DFT results

PBE run on ordered Sn₀.₁₂₅Si₀.₈₇₅ in R3, neutral Sn vacancy, supercell of 32 atoms finished: maximum local spin moment = 0.000 μB
PBE+D3(BJ) run on GaAl5AsP5 in Pmm2, neutral P-on-Al antisite (next to 1 As and 3 P), 24-atom cell finished: maximum local spin moment = 0.000 μB
PBE run on hexagonal GdCl₃, (0001) surface plane, 8.1 Å thin film finished: maximum local spin moment = 6.774 μB
LDA+U run on NaMnAs in P4/nmm finished: maximum local spin moment = 4.251 μB; vs expt.: ordered moment 4.01 μB (PbFCl type, for Mn, extrapolated to 0 K)
LDA run on ReWS₃Se in P3m1 finished: maximum local spin moment = 0.000 μB
PBEsol run on cubic BaZrO₃ in Pm-3m, N on the O site, N doping level: 4.76% (remark: doubtful) finished: maximum local spin moment = 0.584 μB
LDA+U run on thortveitite-type Mn₂V₂O₇ (remark: not the ground state) finished: maximum local spin moment = 4.448 μB; vs expt.: Mn2V2O7 (alpha, triclinic, P-1): ordered moment 5.19 μB (single crystal, for Mn, 4 K, single-crystal neutron diffraction refinement)
LDA+U run on ordered VCl₁.₅Br₁.₅, atomically thin sheet finished: maximum local spin moment = 2.034 μB
PBEsol run on NaCrO₂ in C2/m finished: maximum local spin moment = 2.682 μB
r²SCAN run on TiCrTa₂O₈ in Imm2 finished: maximum local spin moment = 2.486 μB, excess enthalpy over a mechanical mixture of I41md CrTaO₄ and I41md TiTaO₄ = -5.632 meV per atom
HSE06 run on cubic AlSb, neutral Al on the Sb site, supercell of 32 atoms finished: maximum local spin moment = 0.115 μB
PBEsol run on Y₃ScO₆ in P3m1, N on the O site (next to 4 Y), 1 of 18 replaced (remark: doubtful) finished: maximum local spin moment = 0.550 μB
r²SCAN run on TiGeO4 in Cmmm, N substituting for O (next to 2 Ge and 1 Ti), 12.5% N (remark: doubtful) finished: maximum local spin moment = 0.624 μB
PBEsol run on YCrO3 in Pnma, (100) surface, 11.1 Å film (remark: not the ground state) finished: maximum local spin moment = 2.213 μB
HSE06 run on AgCoGaO3 in Pmn21 finished: maximum local spin moment = 2.502 μB
PBE run on Cs₂MoTlF₆ in Fm-3m finished: maximum local spin moment = 1.693 μB
PBEsol run on Ga₆AsN₅ in P31m, Pb on the Ga site (site 2 of 3), 1 of 18 replaced finished: maximum local spin moment = 0.188 μB
PBEsol run on TiSiC₂ in P3m1, Nb on the Ti site (site 2 of 3), 1 of 12 replaced finished: maximum local spin moment = 0.067 μB
PBE+D2 run on Mn₂PAsS₆ in Cm finished: maximum local spin moment = 3.490 μB
LDA run on Al₆As₂PSb₃ in P31m, neutral P on the Al site (next to 1 As and 3 Sb), supercell of 36 atoms finished: maximum local spin moment = 0.000 μB
PBEsol run on CoF2 in P42/mnm, (001) surface, 4.8 Å film finished: maximum local spin moment = 2.671 μB
PBE run on rutile-type VF₂, (001) surface plane, 8.2 Å thin film finished: maximum local spin moment = 2.752 μB
r²SCAN run on CuCrHfSe4 in P2/m finished: maximum local spin moment = 3.073 μB
r²SCAN run on NaCrSe₂ in R-3m, (11-20) surface plane, 3.7 Å thin film finished: maximum local spin moment = 3.233 μB